Computed values

formula  space group  functional  remark  result  experiment
Ta3W2  I4/mmm  DFT-PBEsol  -  density of states N(E) averaged over approximately EF ± 0.2 eV 0.854 states/eV per atom; G_VRH 68.65 GPa; polycrystalline Young's modulus (Hill) 188.5 GPa; elastic stiffness constant C11 359.8 GPa; elastic stiffness constant C12 189.8 GPa; elastic stiffness constant C13 192.6 GPa  Ta0.6W0.4 (alloy, Im-3m): Young's modulus 290 GPa (polycrystal, powder metallurgy, read from smoothed curve)
orthorhombic TaW2C  Cmmm  DFT-PBEsol  without LO-TO splitting  top zone-centre optical mode 794 1/cm  -
Nb2Se  P4/nmm  rVV10  -  volume per atom 19.8 Å³/atom  Nb2Se (C2/m): volume 18.51 Å³/atom (diffraction)
monoclinic Mn3Pt5  P2/m  DFT-r2SCAN  -  ΔHf -0.64 eV atom⁻¹  -
monoclinic TaPtS2Se2  P2/m  rev-vdW-DF2  -  volume per atom 20.9 Å³/atom  -
monoclinic Sc3CuPd  P2/m  vdW-DF3-opt2  -  ΔHf -0.39 eV atom⁻¹  -
triclinic BeAg2SiTe3S  P1  DFT-HSE06  -  volume per atom 25.6 Å³/atom  -
NaBaHfNbO6  F-43m  DFT-PBEsol  without LO-TO splitting  top zone-centre optical mode 867 1/cm  -